Simulation summary

the learned potential PET-MAD, at its own relaxed structure and not DFT's run on orthorhombic NbRu (Immm, orthorhombic) finished: equilibrium volume predicted by a machine-learned interatomic potential = 15.89 Å³ per atom, formation energy from a machine learning potential at its own optimized geometries = -0.315 eV per atom, energy relative to competing phases from a machine-learning potential at its own optimized geometries = -28 meV per atom [experimental value: NbRu (P4/mmm): volume 15.88 Å³/atom (diffraction)]